HSE06 predicts that CuKH2O2 (space group C2) has a calculated smallest direct gap of 4.517 eV. Measurements on CaF2 (Fm-3m) find a smallest direct gap of 12.1 eV (far-UV reflectance). HSE06 predicts that fluorite CaF2 has a calculated smallest direct gap of 9.697 eV. In experiments on ZnS (sphalerite, F-43m), the band gap is 3.6 eV (at Γ). PBE+D3(BJ) gives ZnS (space group P3m1) a calculated smallest direct gap of 2.156 eV. PBE gives LaSiGeTaO8 (space group I-4m2) (under biaxial strain of -0.75% in the (100) plane) a calculated smallest direct gap of 3.120 eV. PBEsol predicts that PbCdSi2O7 (space group C2) has a calculated smallest direct gap of 1.554 eV. HSE06@PBE predicts that SnWO5 (space group I4mm) (at 3 GPa) has a calculated smallest direct gap of 4.239 eV. As measured, TiZrO4 (alloy, Pbcn) has a band gap of 3.65 eV (diffuse reflectance at room temperature). PBEsol+U predicts that TiZrO4 (space group P-4m2) has a calculated smallest direct gap of 2.897 eV. PBEsol gives Al3PAs2 (space group Imm2) (using the Ga3PAs2 cell parameters) a calculated smallest direct gap of 1.432 eV. PBE gives Ag2O3 (space group Fdd2) ([001] axis strained uniaxially by +1.6%) a calculated smallest direct gap of 0.599 eV. PBEsol gives LaGeNO2 (space group I2_12_12_1) a calculated smallest direct gap of 0.200 eV. Experimentally, unstrained RuSi (P213) has a band gap of 0.31 eV (activated resistivity). PBE0 gives FeSi-type RuSi (space group P213) (-1.5% biaxial strain in the (001) plane) (remark: doubtful: the step to a band edge, which was taken from another method's bands, may not hold here) a calculated smallest direct gap of 1.549 eV. PBEsol predicts that AlScY2O6 (space group P-6m2) (pressure: 3 GPa) has a calculated smallest direct gap of 3.120 eV.